DFT results

compound, symmetry, theory, remark, result, observed
pyrite-type manganese ditelluride, "Pa-3, no. 205", revPBE, -, lattice constant a 6.921 Å, a = 6.943 Å
Ga2Y, "P6/mmm, no. 191", rVV10, -, lattice constant a 4.242 Å; c lattice constant 4.117 Å, "a = 4.197, c = 4.094 Å (polycrystal, powder X-ray diffraction)"
Fe4PrP12, "Im-3, no. 204", OFR2, -, lattice constant a 7.788 Å, a = 7.815 Å (X-ray diffraction)
hexagonal Pd2Ge, "P-62m, no. 189", PBE0, -, lattice constant a 6.680 Å; c lattice constant 3.473 Å, "a = 6.712, c = 3.408 Å (Fe2P type)"
CsIO3, R3m, PBEsol, -, lattice constant a 6.517 Å; c lattice constant 8.021 Å, "a = 6.605, c = 8.087 Å (296 K, diffraction)"
CaSiN2 (calcium silicon nitride), "Pbca, no. 61", r2SCAN+D3, -, lattice constant a 5.089 Å; b 10.138 Å; c lattice constant 14.763 Å, "a = 5.123, b = 10.207, c = 14.823 Å (150 K, X-ray diffraction, on the paper's own axes)"
L12-ordered PtFe3, -, PBE0, -, lattice constant a 3.777 Å, a = 3.73 Å (L1_2 cubic)
alpha-cadmium sulfate, "Pmn21, no. 31", r2SCAN+D3, -, lattice constant a 6.576 Å; b 4.674 Å; c lattice constant 4.703 Å, "a = 6.558, b = 4.698, c = 4.719 Å (diffraction, on the paper's own axes)"
alpha-molybdenum trioxide, -, r2SCAN+D3, D3 may have made this false, lattice constant a 13.953 Å; b 3.675 Å; c lattice constant 3.912 Å, "a = 3.962, b = 13.86, c = 3.697 Å (alpha, orthorhombic layered, powder, Pbnm setting, diffraction, on the paper's own axes)"
inverse spinel magnesium ferrite, "Imma, no. 74", HSEsol, -, lattice constant a 5.865 Å; b 5.871 Å; c lattice constant 8.283 Å, -
ZnLi2Ge, "F-43m, no. 216", rVV10, -, lattice constant a 6.210 Å, "a = 6.123 Å (cubic, single crystal, 298 K, single-crystal X-ray diffraction)"
In6S7 (hexaindium heptasulfide), "P21/m, no. 11", SCAN, -, "lattice constant a 9.139 Å; b 3.898 Å; c lattice constant 17.353 Å; ∠(a, c) 101.81 degrees", a = 9.088 Å (on the paper's own axes)